Computed values

According to MACE-MPA-0 (machine-learned potential), ScHf2Nb [Pmm2] (-1.5% biaxial strain in the (001) plane) has a volume per atom of 21.1 A^3/atom.
At the PET-OMat-S (machine-learned potential) level, KNbO3 [Pm-3m] shows a volume per atom of 13.3 A^3/atom. Experiment gives KNbO3 (P4mm) a volume of 12.98 Å³/atom (diffraction).
According to DFT (PBE), B20 NiSi [P213] has a volume per atom of 11.5 A^3/atom. As measured, NiSi (Pnma) has a volume of 12.09 Å³/atom (diffraction).
At the DFT (PBEsol) level, IrNi [Cmmm] shows a volume per atom of 12.8 A^3/atom.
At the Stillinger-Weber (force field) level, ordered ZnS0.5Se0.5 [P3m1] ([11-20] axis strained uniaxially by +1.5%) shows a volume per atom of 21.5 A^3/atom.
At the MACE-MPA-0 (machine-learned potential) level, Al4As3Ga2Sb3 [Cm] shows a volume per atom of 26.4 A^3/atom.
According to GFN1-xTB (tight binding), In3Si6N11 [P4bm] has a volume per atom of 13.8 A^3/atom.
According to DFT (PBE), B2 AuZn has a volume per atom of 16.2 A^3/atom. Measurements on it find a volume of 15.48 Å³/atom (diffraction).